Calculated properties

Crystal & Space group & Case & Method & Result & experiment \\
\hline
Ba$_3$Rh$_4$Sn$_4$ & I$\bar{4}$3m, cubic & - & DFT-PBE & density 7.51 g/cm³; energy relative to the most stable decomposition products -40 meV atom⁻¹; cohesive energy E$_c$ 4.35 eV per atom; DOS(E$_F$) 0.57 per eV per atom & - \\
Fe$_7$Al & Im$\bar{3}$m, cubic & double counting: fixed, kelvin: 1200 & PBEsol+DMFT at 1200 K with a fixed double counting & magnetic-ion share of the DMFT DOS at the gap edge where that share is smaller (0 if gapless or if a wide band sets the gap) 0.0 % & - \\
CsPdPO$_4$ & I4/mcm, tetragonal & - & r²SCAN+rVV10 & calculated band gap E$_g$ 2.26 eV & - \\
Ge3Te2Se & P31m & - & r²SCAN+D4 & density 5.11 g/cm³; DOS(E$_F$) 0.045 per eV per atom & - \\
YbTaO4 & P2/c & - & DFT (r2SCAN) & density 9.73 g/cm³; energy relative to the most stable decomposition products -57 meV atom⁻¹; cohesive energy E$_c$ 6.92 eV per atom & - \\
Fe$_2$MnSb & Cmcm, orthorhombic & - & DFT (r2SCAN) & density 7.44 g/cm³; energy relative to the most stable decomposition products 79 meV atom⁻¹; cohesive energy E$_c$ 3.81 eV per atom; DOS(E$_F$) 0.54 per eV per atom & - \\
Lu$_8$B$_{18}$O$_{27}$Cl$_{24}$ & P3, trigonal & - & r²SCAN+rVV10 & density 3.48 g/cm³; energy relative to the most stable decomposition products 42 meV atom⁻¹; cohesive energy E$_c$ 5.91 eV per atom & - \\
ReCoP & Pnma, orthorhombic & - & DFT (r2SCAN) & magnetic moment per atom 0.32 μB per atom & - \\
Ba$_2$Ge & Pnma, orthorhombic & - & DFT (r2SCAN) & magnetic moment per atom 0.00 μB per atom & - \\
AgMn$_3$O$_6$ & P2/m, monoclinic & - & r²SCAN+U & magnetic moment per atom 1.00 μB per atom & - \\
RaAg$_4$Sn$_2$Sb$_2$ & I4/mmm, tetragonal & - & r²SCAN+rVV10 & volume per atom 25.3 Å^3/atom & - \\
PbSc$_2$S$_4$ & Pnma, orthorhombic & - & DFT (r2SCAN) & ΔH$_f$ -1.76 eV per atom & - \\
AcCoO$_3$ & Pm$\bar{3}$m, cubic & - & r²SCAN+U & ΔH$_f$ -2.55 eV per atom & - \\
TaMnGe & Pnma, orthorhombic & - & r²SCAN with spin-orbit coupling in second variation & r2SCAN orbital moment on the atom with the largest magnetic moment 0.057 μB & - \\
CeScPSe & R3m, rhombohedral & - & DFT-PBE & ΔH$_f$ -1.66 eV per atom & - \\
europium oxyhydroxide & R$\bar{3}$m, rhombohedral & - & DFT (r2SCAN) & volume per atom 12.4 Å^3/atom & - \\
Y$_3$ZrIn$_4$ & Im$\bar{3}$m, cubic & - & DFT-PBE & calculated band gap E$_g$ 0.00 eV & - \\
LiAlSe2 & I-42d & - & hybrid DFT (HSE06) & ΔH$_f$ -1.24 eV per atom & - \\
MnRhTe & F-43m & - & r²SCAN+rVV10 & magnetic moment per atom 1.36 μB per atom & - \\
KAuTe & P$\bar{6}$m2, hexagonal & - & DFT (r2SCAN) & ΔH$_f$ -0.76 eV per atom & - \\
KAg$_3$S$_2$ & P$\bar{3}$m1, trigonal & - & DFT (r2SCAN) & density 4.31 g/cm³; cohesive energy E$_c$ 3.04 eV per atom & - \\
EuRhGa$_3$ & Cmcm, orthorhombic & - & DFT (r2SCAN) & calculated band gap E$_g$ 0.00 eV & - \\
Hf$_3$TiTe$_2$ & C2/m, monoclinic & - & r²SCAN+rVV10 & ΔH$_f$ -0.55 eV per atom & - \\
Rb$_2$PdP$_2$ & Cmcm, orthorhombic & - & DFT-PBE & volume per atom 29.9 Å^3/atom & - \\
Li$_2$NdTe$_2$ & P$\bar{3}$m1, trigonal & - & r²SCAN+U & energy of the trivalent state relative to the divalent state -0.36 eV per ion; volume reduction of the trivalent state relative to the divalent state 8.2 % & - \\
lead metaborate & Pbcn, orthorhombic & - & DFT (r2SCAN) & density 5.55 g/cm³; energy relative to the most stable decomposition products 25 meV atom⁻¹; cohesive energy E$_c$ 6.04 eV per atom & PbB2O4 (phase not stated): density 5.598 g/cm³ (293 K, anhydrous) \\
lithium potassium tungstate & P6$_3$, hexagonal & - & hybrid DFT (HSE06) & ΔH$_f$ -2.25 eV per atom & - \\
NbCrGe & P-62m & no spin & DFT (r2SCAN) & K$_0$ 211 GPa & - \\
Cs$_2$HgPdCl$_6$ & I4/mmm, tetragonal & - & r²SCAN+rVV10 & volume per atom 28.9 Å^3/atom & volume 30.03 Å³/atom (diffraction) \\
TeO3 & R-3c & - & hybrid DFT (HSE06) & calculated minimum direct band gap 3.11 eV & - \\
orthorhombic NiGe & Pnma & - & DFT (r2SCAN) & ΔH$_f$ -0.26 eV per atom & - \\
CsTaWO$_6$ & Ima2, orthorhombic & - & DFT (r2SCAN) & ΔH$_f$ -2.73 eV per atom & - \\